crystal, symmetry, case, method, result, experimental value
In2Ag9Au, "Cmmm, #65", +0.8% uniaxial strain parallel to [100], DFT (r2SCAN), lattice constant a 5.875 Å; lattice constant b 17.66 Å; lattice constant c 4.186 Å; density 10.68 g/cm³; mean distance to the nearest neighbour 2.913 Å; shortest distance from In to its first shell of neighbours 2.914 Å, -
Cu6InSn, P4/mmm, -0.5% biaxial strain in the (001) plane, DFT (PBE), lattice constant a 3.850 Å; lattice constant c 7.807 Å; density 8.823 g/cm³; mean distance to the nearest neighbour 2.722 Å; shortest distance from Sn to its first shell of neighbours 2.722 Å; longest distance from Sn to its first shell of neighbours 2.738 Å, -
NiMn, R-3m, -3% biaxial strain in the (0001) plane, DFT-LDA, lattice constant a 2.328 Å; lattice constant c 12.24 Å; density 9.849 g/cm³; mean distance to the nearest neighbour 2.328 Å; shortest distance from Mn to its first shell of neighbours 2.328 Å; longest distance from Mn to its first shell of neighbours 2.444 Å, -
VAuO2, "R-3m, #166", +1.5% uniaxial strain parallel to [0001], PBE+D3(BJ), lattice constant a 2.811 Å; density 8.608 g/cm³; mean distance to the nearest neighbour 2.150 Å; shortest distance from O to its first shell of neighbours 1.930 Å; longest distance from O to its first shell of neighbours 1.930 Å; mean transverse strain -0.053 %, -
WTaC2, "R-3m, #166", -0.8% uniaxial strain parallel to [1-100], DFT (PBEsol), lattice constant a 3.093 Å; lattice constant c 15.23 Å; density 15.28 g/cm³; mean distance to the nearest neighbour 2.185 Å; shortest distance from W to its first shell of neighbours 2.179 Å; longest distance from W to its first shell of neighbours 2.185 Å, -
HfTa5C3Si3, "Cm, #8", -, DFT (PBEsol), lattice constant a 19.80 Å; lattice constant b 3.133 Å; lattice constant c 5.535 Å; density 11.96 g/cm³; mean distance to the nearest neighbour 2.261 Å; β of the conventional cell 103.2 °, -
HfGe3O8, "Cmmm, #65", "biaxial ε∥ = -3.6%, (001) plane", DFT (r2SCAN), lattice constant a 6.100 Å; lattice constant b 6.220 Å; lattice constant c 6.109 Å; density 7.514 g/cm³; mean distance to the nearest neighbour 1.870 Å; shortest distance from Ge to its first shell of neighbours 1.823 Å, -
Pt2Mo-type Ni2V, -, -, DFT (PBEsol), lattice constant a 2.497 Å; lattice constant b 3.518 Å; lattice constant c 7.506 Å; density 8.478 g/cm³; mean distance to the nearest neighbour 2.487 Å; shortest distance from Ni to its first shell of neighbours 2.484 Å, "a = 2.559, b = 3.549, c = 7.641 Å (diffraction, on the paper's own axes)"
CrCdGe, "Pnma, #62", -, DFT (PBE), lattice constant a 7.027 Å; lattice constant b 4.172 Å; lattice constant c 7.500 Å, -
ordered Al0.75In0.25N, "P-43m, #215", 1.5 GPa, DFT (PBE), lattice constant a 4.545 Å; density 4.454 g/cm³; mean distance to the nearest neighbour 1.947 Å; shortest distance from In to its first shell of neighbours 2.124 Å; longest distance from In to its first shell of neighbours 2.124 Å; change in volume -0.847 %, -
Hf2ZrMoN4, P3m1, -, DFT (PBEsol), lattice constant a 3.040 Å; lattice constant c 11.39 Å; density 10.93 g/cm³; mean distance to the nearest neighbour 2.239 Å; shortest distance from Mo to its first shell of neighbours 2.204 Å; longest distance from Mo to its first shell of neighbours 2.248 Å, -
HgInAsS3, "Cc, #9", "biaxial ε∥ = +0.75%, (001) plane", DFT (PBE), lattice constant a 7.109 Å; lattice constant b 11.82 Å; lattice constant c 8.164 Å; density 5.052 g/cm³; mean distance to the nearest neighbour 2.433 Å; shortest distance from As to its first shell of neighbours 2.267 Å, -